First-principles data

Calculations on BNi2Ti (Fm-3m) with SevenNet-0 (machine-learned potential) (remark: doubtful: the cell is unstable against strain in DFT) yield a C11 of 126.4 GPa, a C12 of 155.9 GPa and a C44 of -56.61 GPa.
Calculations on CoAl3 (P4/mmm) with PET-OMat-S (machine-learned potential) yield a C11 of 221.4 GPa, a C12 of 83.70 GPa, a C13 of 27.14 GPa, a C33 of 156.7 GPa and a C44 of -19.69 GPa.
With r2SCAN meta-GGA, we obtain for Al (I41/amd) (remark: doubtful: the cell is unstable against strain in DFT) a C11 of -1781 GPa, a C12 of 1947 GPa, a C13 of 26.97 GPa, a C33 of 146.5 GPa and a C44 of -42.79 GPa.
Calculations on ordered PbS0.5Se0.5 (P3m1) with PET-OMat-S (machine-learned potential) yield a C11 of 48.36 GPa, a C12 of 50.51 GPa, a C13 of 9.09 GPa, a C33 of 48.95 GPa and a C44 of 10.70 GPa.
With PET-OMAD-S (machine-learned potential), we obtain for Ag3Au (Fm-3m) (on the lattice of Li3Au) a C11 of 223.2 GPa, a C12 of 239.9 GPa and a C44 of 118.0 GPa.
With DFT (PBEsol), we obtain for Sb2SrZn2 (P-3m1) (remark: doubtful: the cell is unstable against strain in DFT) a C11 of 89.57 GPa, a C12 of 33.56 GPa, a C13 of 28.27 GPa, a C33 of 73.72 GPa and a C44 of -17.63 GPa.
With DFT (PBEsol), we obtain for Cu2PtRh (P4/mmm) (remark: doubtful: the cell is unstable against strain in DFT) a C11 of 213.8 GPa, a C12 of 236.7 GPa, a C13 of 210.9 GPa, a C33 of 254.3 GPa and a C44 of 121.6 GPa.
Calculations on AuPd2SbSn (P3m1) with PET-MAD-S 1.6 (machine-learned potential) yield a C11 of 139.6 GPa, a C12 of 103.7 GPa, a C13 of 77.07 GPa, a C33 of 179.8 GPa and a C44 of -3.58 GPa.
With PET-OMAD-S (machine-learned potential), we obtain for zircon-type lutetium vanadate (at 3 GPa) a C11 of 158.1 GPa, a C12 of 54.42 GPa, a C13 of 64.69 GPa, a C33 of 280.0 GPa and a C44 of -31.71 GPa.
Calculations on Ag2GeZn (F-43m) (on the lattice of Li2ZnGe) with PET-OMat-S (machine-learned potential) yield a C11 of 159.0 GPa, a C12 of 211.6 GPa and a C44 of 42.91 GPa.
When Rb (Im-3m) is measured, the C11 is 2.96 GPa (single crystal, 298 K), the C12 is 2.44 GPa (single crystal, 298 K) and the C44 is 1.7 GPa (bcc, 298 K). With PET-OMAD-S (machine-learned potential), we obtain for bcc elemental rubidium a C11 of 4.36 GPa, a C12 of 4.27 GPa and a C44 of 1.75 GPa.
With DFT-LDA, we obtain for CuGaS2 (P3m1) (remark: doubtful: the cell is unstable against strain in DFT) a C11 of 127.0 GPa, a C12 of 99.91 GPa, a C13 of 75.53 GPa, a C33 of 210.1 GPa and a C44 of 12.29 GPa.
Calculations on As2BaPb2 (P-3m1) with PET-MAD-S 1.6 (machine-learned potential) yield a C11 of 49.15 GPa, a C12 of 49.59 GPa, a C13 of 21.50 GPa, a C33 of 50.85 GPa and a C44 of 20.68 GPa.
In the lab, Sr (Fm-3m) shows a C11 of 14.7 GPa (single crystal, 298 K) and a C12 of 12.04 GPa (from measured phonon spectra). Calculations on strontium (Sr) (Fm-3m) with DFT (PBEsol) yield a C11 of 15.04 GPa and a C12 of 11.00 GPa.
With PET-MAD-S 1.6 (machine-learned potential), we obtain for CdCuSi (P63/mmc) a C11 of 145.8 GPa, a C12 of 95.10 GPa, a C13 of 63.00 GPa, a C33 of 71.29 GPa and a C44 of -5.31 GPa.
With DFT (PBEsol), we obtain for calcium dicarbide-I (I4/mmm) a C11 of 104.3 GPa, a C12 of 31.92 GPa, a C13 of 16.98 GPa, a C33 of 250.0 GPa and a C44 of -2.12 GPa.
With DFT (PBEsol), we obtain for TiWCuNi (F-43m) (remark: doubtful: the cell is unstable against strain in DFT) a C11 of 194.0 GPa, a C12 of 222.0 GPa and a C44 of 54.43 GPa.
Calculations on Mg4Sc (I4/m) with PET-OMAD-S (machine-learned potential) yield a C11 of 61.95 GPa, a C12 of 21.91 GPa, a C13 of 31.80 GPa, a C33 of 62.66 GPa and a C44 of 32.17 GPa.
Calculations on O4SnZr (I41/amd) with DFT (PBEsol) (remark: doubtful: the cell is unstable against strain in DFT) yield a C11 of 291.8 GPa, a C12 of 96.46 GPa, a C13 of 129.6 GPa, a C33 of 393.0 GPa and a C44 of 57.60 GPa.
Calculations on Cu2GeZn (Fm-3m) with DFT (PBEsol) (remark: doubtful: the cell is unstable against strain in DFT) yield a C11 of 98.30 GPa, a C12 of 126.7 GPa and a C44 of 19.57 GPa.
In experiments on K (Im-3m), the C11 is 3.72 GPa (295 K), the C12 is 3.1 GPa (300 K) and the C44 is 1.88 GPa (single crystal). Calculations on body-centered cubic elemental potassium with PET-OMAD-S (machine-learned potential) yield a C11 of 1.21 GPa, a C12 of 6.14 GPa, a C44 of 3.10 GPa and a maximum zone-centre phonon frequency ω_max of the modelled cell of 84.67 cm^-1.
Calculations on Mg3S2 (R32) with DFT (PBEsol) (remark: doubtful: the cell is unstable against strain in DFT) yield a C11 of 70.84 GPa, a C12 of 44.04 GPa, a C13 of 20.68 GPa, a C33 of 127.5 GPa and a C44 of -53.37 GPa.
With PBEsol+D3(BJ), we obtain for As2Ca2Zn (I4/mmm) (remark: doubtful: the cell is unstable against strain in DFT) a C11 of 83.33 GPa, a C12 of 36.89 GPa, a C13 of 2.10 GPa, a C33 of 95.45 GPa and a C44 of -11.59 GPa.
Calculations on LiSnP (P4/nmm) with MACE-MPA-0 (machine-learned potential) (remark: doubtful: the cell is unstable against strain in DFT) yield a C11 of 29.93 GPa, a C12 of 43.40 GPa, a C13 of 22.60 GPa, a C33 of 61.85 GPa and a C44 of 10.29 GPa.